Task: estimate the PET-MAD-S 1.6 (machine-learned potential) result for PbPtS (space group Pca2$_1$).
Answer: G$_{VRH}$ 48.70 GPa, E$_{VRH}$ 126.1 GPa, Voigt-Reuss-Hill Poisson ratio ν$_{VRH}$ 0.295, polycrystalline longitudinal sound velocity 3.796 km s⁻¹, polycrystalline transverse sound velocity 2.047 km s⁻¹ and Debye temperature from elastic constants 247.8 K

Task: estimate the PBEsol result for PtSrAs (space group I4$_1$md).
Answer: product of resistivity and electron mean free path along the c direction 28.87 10⁻¹⁶ Ω m² and relative energy E$_{rel}$ (reference: P63/mmc structure) -15.50 meV per atom

Q: What does HSE06 give for Al$_5$CoW (space group P4/mmm)?
A: The E$_{form}$ is -0.10 eV/atom.

Task: estimate the PET-OMat-S (machine-learned potential) result for ZnEu (space group P4/mmm).
Answer: cell volume per atom 26.3 Å³ per atom
Experimentally, ZnEu (Pm-3m) has a volume of 27.61 Å³/atom (diffraction).

Task: estimate the r2SCAN result for ordered Cs$_{0.5}$Rb$_{0.5}$SnBr$_3$ (space group R32).
Answer: electron effective mass m* 0.25 m0

Q: What does PET-OMat-S (machine-learned potential) give for GaInMg$_6$Sr (space group P4mm)?
A: The cell volume per atom is 25.0 Å³ per atom.

Task: estimate the LDA result for Al$_6$NP$_5$ (space group Pmm2).
Answer: hole conductivity effective mass (directional harmonic mean) 0.415 m0

Q: What does PET-OMat-S+D3(BJ) (machine-learned potential) give for AsS$_2$ (space group C2/m)?
A: The cell volume per atom is 20.3 Å³ per atom.

Q: What does r2SCAN give for AgCd2GaSe4 (space group Pmn21) (on the lattice of AgCd2GaS4)?
A: The theoretical bandgap energy is 1.42 eV.
When unstrained AgCd2GaSe4 (Pmn21) is measured, the band gap is 1.7 eV (293 K, optical absorption edge).

Task: estimate the r2SCAN result for Al$_2$GaN$_3$ (space group I4/mmm) (external pressure of 20 GPa) (remark: without LO-TO splitting).
Answer: top zone-centre optical mode 803 cm^-1

Q: What does PET-OMat-S+D3(BJ) (machine-learned potential) give for ordered AlP$_{0.2}$Sb$_{0.8}$ (space group I$\bar{4}$) (remark: without LO-TO splitting)?
A: The top zone-centre optical mode is 403 cm^-1.

Task: estimate the M11 result for MgCaLi$_2$Br$_4$Cl$_2$ (space group P1) (+1% axial strain in the [010] direction).
Answer: theoretical lowest direct band-gap energy E$_{dir}$ 10.64 eV

Q: What does r2SCAN give for CsCl-type cobalt monosilicide (space group Pm$\bar{3}$m) (-0.75% (001) biaxial strain)?
A: The net spin moment is 0.46 μB/atom.

Q: What does r2SCAN give for Cu$_3$Ni$_3$Ru$_3$NbTa$_2$ (space group P$\bar{1}$)?
A: The cell volume per atom is 13.2 Å³ per atom.

Task: estimate the PET-OMAD-S+D3(BJ) (machine-learned potential) result for KIrS2 (space group R3m) (-1.5% uniaxial strain along [0001]).
Answer: cell volume per atom 18.8 Å³ per atom

Q: What does r2SCAN give for PbFeF$_6$ (space group Fm$\bar{3}$m)?
A: The electronic DOS in a window of about ±0.2 eV centered on the Fermi energy is 0.100 states/eV per atom, the spin polarization near E$_F$ is -56.66 % and the max. atomic spin moment m$_s$ is 3.966 Bohr magnetons.

Task: estimate the r2SCAN result for BiAgSrBa (space group F$\bar{4}$3m) (remark: without LO-TO splitting).
Answer: top zone-centre optical mode 97 cm^-1

Q: What does PBEsol give for Y2PtAu (space group P4/mmm) (remark: doubtful: two programs disagree under PBEsol)?
A: The cell volume per atom is 21.5 Å³ per atom.

Q: What does PBE0-1/3 give for LiHgI3 (space group C2/m)?
A: The theoretical bandgap energy is 3.58 eV.

Q: What does SevenNet-l3i5 (machine-learned potential) give for TiGeO4 (space group I-4m2) (-2.4% biaxial strain in the (110) plane) (remark: without LO-TO splitting)?
A: The top zone-centre optical mode is 696 cm^-1.

Task: estimate the PBEsol result for HgBeGeS$_4$ (space group I$\bar{4}$) (lattice parameters set to BeHgGeSe$_4$ values).
Answer: theoretical lowest direct band-gap energy E$_{dir}$ 1.251 eV

Task: estimate the rVV10 result for BaO4Br2 (space group Ccce).
Answer: E$_{form}$ -1.04 eV/atom

Q: What does PBEsol give for NiHfAs (space group P6$_3$/mmc)?
A: The softest optical mode frequency at q = 0 (negative if unstable) is 69.06 cm^-1.

Q: What does r2SCAN give for Ba2LaBiO6 (space group Fm-3m)?
A: The D$_{calc}$ is 6.900 g/cm3, the mean nearest-neighbour distance is 2.325 angstrom, the unit cell dimension a is 8.844 angstrom and the average distance from the La site to its 6 nearest neighbors is 2.326 angstrom.